DFT results

* NbP [I4<sub>1</sub>md]: PBEsol ΔE<sub>f</sub> -1.11 eV/atom
* wurtzite AlAs (10-10) surface, 10.4 Å thick film: HSE03 electron affinity 3.66 eV [expt.: AlAs (zincblende, F-43m): electron affinity = 3.5 eV (298 K)]
* Ca2MgCdF8 [Pmm2]: PBE atomic volume 13.0 Å³/atom
* SnSiO<sub>4</sub> [Pc], V<sub>O</sub><sup>0</sup> (site 3 of 4), 24-atom cell, chemical potentials of the pure elements: PBE+D3 defect formation enthalpy ΔH<sub>f</sub> 3.15 eV
* Cs<sub>2</sub>LiGaHF<sub>5</sub> [Cm]: LDA atomic volume 15.5 Å³/atom
* Ga<sub>2</sub>AsCl [Pmn2<sub>1</sub>]: LDA (remark: doubtful: it includes the strain energy of another functional's geometry) ΔE<sub>f</sub> -0.51 eV/atom
* Si4Ge3C [P-43m], Pb substituting for Ge, 1 in 12: PBE+D3(BJ) density of states within about 0.4 eV of the Fermi energy 0.136 states/eV per atom
* BeF2 [P6222]: PBEsol atomic volume 12.3 Å³/atom [expt.: volume = 12.43 Å³/atom (diffraction)]
* PtMoO<sub>4</sub> [Cmmm], V<sub>O</sub><sup>0</sup> (next to 1 Mo and 2 Pt), 24 atoms per supercell: PBEsol density of states within about 0.4 eV of the Fermi energy 0.322 states/eV per atom
* Fe<sub>2</sub>CoNi [P4/mmm], Ga<sub>Co</sub>, x_Ga = 25%: PBEsol density of states within about 0.4 eV of the Fermi energy 0.981 states/eV per atom, near-E<sub>F</sub> spin polarization -24.57 %, net spin magnetisation per cell 25.48 μ_B, largest local spin magnetic moment μ<sub>spin</sub> 2.398 μ_B
* Cd<sub>2</sub>HgSeTe<sub>2</sub> [Imm2], Sb<sub>Te</sub> (next to 2 Cd and 2 Hg), 1 in every 10 substituted: PBE a 4.587 Å, unit-cell parameter b 4.606 Å, cell parameter along the c axis 19.40 Å, average distance from the dopant site to its 4 nearest neighbors 2.768 Å, relative change in mean atomic volume -0.403 %
* HfZrTi<sub>2</sub>O<sub>8</sub> [P2], V<sub>Ti</sub><sup>0</sup> (site 2 of 2), 24 atoms per supercell: PBEsol largest local spin magnetic moment μ<sub>spin</sub> 0.373 μ_B
* Ta<sub>4</sub>NbC<sub>5</sub> [R-3m], Si<sub>C</sub> (site 2 of 3), 1 in every 20 substituted: MACE-MPA-0 (machine-learned potential) ΔE<sub>sub</sub> 2.82 eV
* SnWO<sub>5</sub> [Pm]: r2SCAN a 6.338 Å, unit-cell parameter b 3.767 Å, cell parameter along the c axis 7.513 Å, crystal density 7.086 g/cc, average distance from each atom to its closest neighbor 1.889 Å, β (conventional cell) 91.63 deg
* orthorhombic PtSi (100) surface, 5.6 Å thick film: optB88-vdW density of states within about 0.2 eV of the Fermi energy 0.543 states/eV per atom
* Ti<sub>3</sub>Cr<sub>2</sub>N<sub>5</sub> [R-3m]: MACE-MPA-0 (machine-learned potential) (remark: not the ground state) elastic tensor component C<sub>44</sub> 138.6 GPa